DFT results

Within PBE, W2NbCN2 (#156) is found to have a formation energy per atom of -0.44 eV atom⁻¹.

Within r2SCAN, Ca2OsH6 (#225) (under biaxial strain of +1% in the (110) plane) is found to have an E_strain of 0.665 meV/atom and a mean in-plane stress (negative in compression) of 1.298 GPa.

Within PBE+D3(BJ), Rb2CaSnIBr5 (#47) (remark: doubtful: it includes the strain energy of another functional's geometry) is found to have a formation energy per atom of -1.82 eV atom⁻¹.

Within r2SCAN, stannite Cu2ZnSnS4 (uniaxially strained by +1.6% along [001]) is found to have an a of 5.371 Å, a unit-cell edge length c of 11.03 Å, a volumetric mass density of 4.588 g cm⁻³, an average nearest-neighbor distance ⟨d_NN⟩ of 2.324 Å, a shortest bond length from S to its first coordination sphere of 2.301 Å and a longest center-to-vertex distance in the S coordination polyhedron of 2.441 Å. When unstrained Cu2ZnSnS4 (kesterite, I-42m) is measured, a = 5.427, c = 10.848 Å (powder, X-ray diffraction) and the density is 4.54 g/cm³ (powder, measured density, not X-ray, direct density measurement).

CdAlGaS4 (#3) (uniaxially strained by -1% along [100]) was studied in HSE06@PBE, where its calculated electronic band gap equals 3.40 eV.

KTlH4N2 (#6) was studied in LDA, where its atomic volume equals 12.3 A^3/atom.

MgCdZn3O5 (#160) (under biaxial strain of +3% in the (10-10) plane) was studied in PBE, where its atomic volume equals 13.5 A^3/atom.

Within PET-OMAD-S (machine-learned potential), rock-salt GaN is found to have an atomic volume of 9.4 A^3/atom. In the lab, GaN (P63mc) shows a volume of 11.52 Å³/atom (diffraction).